Calculated properties

1. CoNi5Cu4 (P4/mmm): SOGGA net moment 0.3 μB per atom
2. La2Ir3GaSi4 (P-4m2), at 1.5 GPa: r²SCAN density of states within about 0.2 eV of the Fermi level 0.582 states/eV per atom
3. Cd2Zn3Ga3 (R32): SG4 volume 18 Å³ per atom
4. Mo3Al4 (I4/mmm), on the lattice of Fe3Al4: r²SCAN density of states within about 0.2 eV of the Fermi level 0.597 states/eV per atom, shear modulus (Hill average) 106.4 GPa, Young's modulus (Hill average) 285.2 GPa, elastic constant C11 355.0 GPa, elastic constant C12 296.6 GPa, elastic constant C13 230.9 GPa
5. trigonal Ag2CuAl3 (#156): PBEsol+SOC (remark: doubtful) density of states within about 0.2 eV of the Fermi level 0.252 states/eV per atom
6. cubic Ta6GeSb (#200): r²SCAN energy of formation -0.2 eV per atom
7. SbCl5 (P63/mmc), at 1 GPa: PET-OMAD-S+D3(BJ) (machine-learned potential) volume 27 Å³ per atom [measured: SbCl5 (P63/mmc) at ambient pressure: volume 31.50 Å³/atom (diffraction)]
8. monoclinic Mn2Cu3CoO6 (#12): PBE+U net moment 0.8 μB per atom
9. Sc5Ag4Al (P4/mmm), +1.5% biaxial strain in the (100) plane: r²SCAN lattice constant c 17.34 Å, density 5.663 g/cm³, mean distance to the nearest neighbour 2.952 Å, shortest distance from Al to its first shell of neighbours 2.966 Å, longest distance from Al to its first shell of neighbours 2.966 Å, strain normal to the (100) plane -1.986 %
10. triclinic CdGePSb (#1), P1 site ordering, fraction of unlike pairs = 58%: MACE-MPA-0+D3(BJ) (machine-learned potential) bulk modulus 56 GPa
11. monoclinic tin monosulfide (#11), +3% biaxial strain parallel to (010), zero out-of-plane strain: GGA-PBEsol energy relative to the unstrained cell 8.564 meV/atom, mean in-plane stress, positive in tension 1.998 GPa
12. tetragonal PuNTe (#129), biaxially strained by +3% in the (001) plane: LDA density of states within about 0.2 eV of the Fermi level 1.953 states/eV per atom, spin polarisation near the Fermi level 72.80 %, largest spin moment on one atom 3.405 μB
13. ZrNb2VN4 (P2/m), spins ferromagnetic: optB88-vdW calculated band gap 0.0 eV
14. monoclinic lithium orthoantimonate (#12): GGA-PBEsol volume 9 Å³ per atom [measured: Li3SbO4 (P2/c): volume 9.49 Å³/atom (293 K, diffraction)]
15. B2 TiPd (Pm-3m): HSE calculated band gap 0.0 eV
16. fluorite-type PtSn2: LDA+SOC density of states within about 0.2 eV of the Fermi level 0.373 states/eV per atom, mean Fermi velocity 8.140 10⁵ m/s
17. monoclinic Au2Co2TeO6 (#12), biaxially strained by +4.5% in the (010) plane: r²SCAN (remark: doubtful) energy relative to the unstrained cell 35.73 meV/atom
18. Hf4AuC2As (P-6m2): GGA-PBEsol volume 16 Å³ per atom
19. rhombohedral TaS2H (#160): r2SCAN+D3(BJ) lattice constant a 3.322 Å, lattice constant c 18.86 Å, density 6.801 g/cm³, mean distance to the nearest neighbour 2.215 Å
20. hexagonal Mg3S2Se (#186), under an applied pressure of 2 GPa: MACE-MPA-0 (machine-learned potential) volume 24 Å³ per atom
21. In6Se5 (C2/m): HSE volume 27 Å³ per atom
22. tetragonal Rb4NaAgLi2Te4 (#121): WC energy of formation -1.0 eV per atom
23. CuInSiTe4 (I-4): r²SCAN bulk modulus 32 GPa
24. orthorhombic ScSeCl (#59): LDA (remark: doubtful) mean electron mass 0.78 electron masses
25. trigonal Sr2CN2H2 (#164): r²SCAN energy of formation -0.9 eV per atom
26. monoclinic In5GaAl2N4Sb4 (#6): GGA-PBEsol density of states within about 0.4 eV of the Fermi level 0.266 states/eV per atom
27. monoclinic Ni3Co7 (#12): GGA-PBEsol volume 10 Å³ per atom
28. Zr4TiMg5 (P4/mmm): TASK density of states within about 0.2 eV of the Fermi level 0.521 states/eV per atom
29. tetragonal MgCu2SiSe4 (#121): r²SCAN (remark: without LO-TO splitting) top optical phonon 409 cm⁻¹
30. Sr2MgBr6 (C2/m): r2SCAN+D3(BJ) density 4.265 g/cm³, mean distance to the nearest neighbour 2.800 Å, lattice constant a 12.79 Å, lattice constant b 4.250 Å, lattice constant c 9.729 Å, β of the conventional cell 91.89 °
31. CsZnBiBr6 (P-31c): GGA-PBEsol mean electron mass 0.90 electron masses
32. trigonal LaLuGeN2O2 (#156): MACE-MPA-0 (machine-learned potential) volume 17 Å³ per atom